Computed values

r²SCAN+rVV10 run on RbAg3Se2 (C2/m) finished: volume = 24.4 Å³ per atom; vs experimental value: volume = 24.75 Å³/atom (diffraction)
r²SCAN run on TaO2 (I41/amd) finished: ratio of the second-greatest to the greatest of the three principal plasma energies = 1, mean ε2 of the transitions between bands from 800 to 2500 nm = 0.9, mean absorption of a small sphere in water from 700 to 1350 nm = 1.7 μm² per μm³, mean absorption of a small sphere in water from 400 to 700 nm = 49.2 μm² per μm³
r²SCAN+rVV10 run on Tl2La2SnTe5 (Cm) finished: lowest optical vibration at Γ = 33 cm⁻¹, top vibration frequency = 156 cm⁻¹
HSE run on CsRb(N3)2 (P4/m) finished: calculated band gap = 5.45 eV
r²SCAN with independent particles and G0W0's gap run on B2S3 (P1), gap: G0W0, wavelength: 589, thickness: 500 finished: spread of the onset of absorption between polarisations = 0.17 eV, absorption coefficient at 589 nm = 0.00 per μm, electronic permittivity by independent particles = 4.11, Abbe number = 17.0
HSE run on Zn2TiO4 (Imma) finished: magnetic moment = 0.00 μB per atom
DD-r²SCANH with spin-orbit coupling run on Ag2PtBr6 (P-31m) finished: excess of the least direct gap over the band gap by DD-r2SCANH = 0.31 eV
r²SCAN run on Ca2H2(CN2) (P-3m1) finished: electronic permittivity = 3.38
r²SCAN run on A15 Nb3Ga (Pm-3n) finished: volume = 17.2 Å³ per atom; vs experimental value: volume = 17.21 Å³/atom (diffraction)
r²SCAN run on NaSn5 (Pmmm) finished: phonon-limited resistivity at 300 K = 20.1 μΩ cm
r²SCAN run on matteuccite (NaHSO4·H2O) finished: largest coupling of a longitudinal thickness vibration = 5.2 %, largest longitudinal piezoelectric strain coefficient = 9.7 pC/N, largest longitudinal piezoelectric stress coefficient = 0.37 C/m², largest transverse coefficient e31,f of a clamped film = 0.18 C/m², largest longitudinal piezoelectric voltage coefficient = 173.4 mV m/N, largest harvesting figure e31,f²/ε = 0.9 GPa
r²SCAN, static, by perturbation theory run on Cs2AsF5 (I4mm) finished: largest static d for like polarisations = 1.02 pm/V, powder-averaged static d = 0.45 pm/V
r²SCAN run on KNaO (F-43m) finished: density = 2.39 g/cm³, cohesive energy = 2.76 eV/atom
r²SCAN+rVV10 run on PdPbBi (P213) finished: magnetic moment = 0.00 μB per atom
HSE run on CaNH (P4/nmm) finished: calculated least direct gap = 3.23 eV
time-dependent LDA run on W4Cr (I4/m) finished: main peak of electron energy loss by TDDFT = 25.5 eV
r²SCAN run on Pb7O4(BO3)Br3 (C2/c) finished: formation energy = -1.46 eV per atom
r²SCAN+rVV10 run on PbBrF (R-3m) finished: formation energy = -1.77 eV per atom
r²SCAN run on SeS2 (P-3m1) finished: hole mass in the heaviest direction = 0.88 mₑ, holes' distance to the next band at their edge = 0.90 eV, electrons' least distance to the next band, among the states near their edge = 0.55 eV, holes' least distance to the next band, among the states near their edge = 0.74 eV, mean electron mass within the layers in r2SCAN = 0.13 mₑ
r²SCAN+rVV10 run on Cs2O (P-3m1) finished: hole mass in the heaviest direction = 2.13 mₑ, holes' distance to the next band at their edge = 0.38 eV, electrons' least distance to the next band, among the states near their edge = 2.12 eV, holes' least distance to the next band, among the states near their edge = 0.12 eV, mean electron mass within the layers = 0.38 mₑ
r²SCAN run on Na3Al(PO4)2 (C2/c) finished: static dielectric constant = 8.4
r²SCAN run on ThCu2Bi2 (P-3m1) finished: density = 10.20 g/cm³, energy above competing phases = 201 meV/atom, cohesive energy = 3.86 eV/atom, states at Fermi level = 0.314 per eV per atom
r²SCAN run on C14 Laves phase ScTc2 (P63/mmc) finished: volume = 16.8 Å³ per atom
r²SCAN run on CdCN2 (R3m) finished: electron effective mass = 0.61 electron masses